Crystal & Symmetry & Case & expt. & Functional & Computed lowest direct bandgap [eV] \\
\hline
trigonal Li$_2$H$_6$PtO$_6$ & P$\bar{3}$, #147 & - & - & HSEsol & 4.536 \\
monoclinic In$_5$GaSe$_3$S$_3$ & Cm, #8 & sheet, 1L & - & r2SCAN+D3(BJ) & 2.156 \\
orthorhombic ordered GeS$_{0.5}$Te$_{0.5}$ & Pmc2$_1$, #26 & sheet, 1L & - & HSE06 & 1.476 \\
Li3Tl2Br5 & C2/m & (010) surface, 4.2 Å film & - & PBEsol & 4.003 \\
AlBP2 & Pmn21 & (100) surface, 5.2 Å film & - & HISS & 1.663 \\
tetragonal Li$_2$AgAsS$_4$ & I$\bar{4}$2m, #121 & - & - & sX-LDA & 2.730 \\
orthorhombic SnGe$_5$ (110) & Cmc2$_1$, #36 & H-terminated 12.3 Å slab & - & PBEsol & 0.844 \\
plumboselite (Pb$_3$SeO$_5$) & Cmc2$_1$, #36 & - & - & HLE16 & 3.540 \\
orthorhombic BeZn$_2$SSe$_2$ & Imm2, #44 & - & - & HLE17 & 2.941 \\
rock-salt SnTe & Fm-3m & (11-20) surface, 8.9 Å film & bulk SnTe (rock salt, Fm-3m): band gap 0.18 eV & vdW-DF2 & 0.490 \\
perovskite LuGaO$_3$ (100) & Pnma, #62 & 8.3 Å thick layer & - & HSE06 & 4.022 \\
monoclinic Ga$_2$S$_2$Te (010) & Cc, #9 & 10.4 Å thick layer & - & HSEsol & 1.708 \\